formula  symmetry  system  theory  remark  result  measured
SmOF  R-3m  -  r2SCAN, quasi-harmonic to first order  -  mean linear thermal expansion at 300 K by r2SCAN 11.2 10⁻⁶/K; mean linear thermal expansion from 300 to 1000 K by r2SCAN 12.4 10⁻⁶/K; mean Grüneisen parameter at 300 K by r2SCAN 1.87; thermal pressure coefficient at 300 K by r2SCAN 4.59 MPa/K; thermal expansion along a at 300 K by r2SCAN 9.7 10⁻⁶/K; thermal expansion along b at 300 K by r2SCAN 9.7 10⁻⁶/K  -
CrB4O6N  P63mc  -  r2SCAN+U  -  bulk modulus 274 GPa  -
Hf<sub>3</sub>NiO  Cmcm  (010) slab, nonmagnetic calculation  r²SCAN  -  work function 3.8 eV  -
TiMo<sub>3</sub>N<sub>4</sub>  P-6m2  -  r²SCAN  -  formation energy -0.9 eV/atom  -
Mg<sub>4</sub>NiO<sub>5</sub>  R-3m  -  r2SCAN+U  -  bulk modulus 173 GPa  -
ScMoB4  Pbam  -  G0W0@r2SCAN (with r2SCAN's spin-orbit coupling added)  -  theoretical least direct gap by G0W0 with spin-orbit coupling 0.56 eV; theoretical excess of the least direct gap over the band gap by G0W0 with spin-orbit coupling 0.18 eV  -
Cs<sub>4</sub>Li<sub>2</sub>WNiAs<sub>4</sub>  I222  -  r2SCAN+rVV10  -  theoretical band gap 0.3 eV  -
Be<sub>15</sub>AlC<sub>8</sub>  F-43m  -  r²SCAN  -  bulk modulus 201 GPa  -
LiLaMg<sub>2</sub>  F-43m  -  linear response in PBEsol  -  electron-phonon coupling λ 0.17  -
Pd<sub>6</sub>PH<sub>3</sub>  P4mm  spin-orbit: if heavy  isotropic Eliashberg theory in r2SCAN  -  superconducting temperature by isotropic Eliashberg theory 5.5 K  -
Zn4SeS3  Amm2  -  r²SCAN  -  volume 21 Å³/atom  -
MgSi<sub>9</sub>C<sub>9</sub>  P3m1  (11-21) slab  GGA-PBEsol  may be polar  surface energy 3.1 J/m2  -
AgAuAs<sub>2</sub>Te<sub>2</sub>  P2<sub>1</sub>/c  temperature: 600, bands: hse06, carriers: holes, doping: 19  strained cells' levels (r2SCAN, without spin-orbit coupling)  -  holes' deformation potential 2.2 eV  -
antifluorite Li2Te  Fm-3m  -  r2SCAN+rVV10  -  volume 23 Å³/atom  volume = 22.93 Å³/atom (diffraction)
Li<sub>2</sub>PbSnTe<sub>3</sub>  R-3m  -  HSE  -  theoretical band gap 0.9 eV  -
AgHg<sub>3</sub>Cl<sub>3</sub>  P4/mmm  -  HSEsol  -  volume 29 Å³/atom  -